DFT results

With MACE-MPA-0 (machine-learned potential), we obtain for CsPS2 (R-3m) a V/N of 25 Å³/atom.
Experiment gives MgS (Fm-3m) a volume of 17.61 Å³/atom (diffraction). Calculations on rhombohedral magnesium monosulfide (R3m) with r²SCAN yield a V/N of 23 Å³/atom.
Calculations on hexagonal intermetallic AgIn (P63/mmc) with PBEsol yield a V/N of 22 Å³/atom.
Calculations on monoclinic magnesium mercury telluride MgHgTe2 (Cm) with PBEsol yield a V/N of 34 Å³/atom.
Calculations on HfSn2 (I4/mcm) with r2SCAN+D3(BJ)+SOC yield a V/N of 25 Å³/atom.
Calculations on trigonal Sn2SiS2Se4 (P3m1) (external pressure of 3 GPa) with optB88-vdW yield a V/N of 22 Å³/atom.
Calculations on orthorhombic V2Hf2CN2 (Imm2) with r2SCAN+SOC yield a V/N of 12 Å³/atom.
Calculations on trigonal intermetallic WMo5 (P-3m1) with r²SCAN yield a V/N of 16 Å³/atom.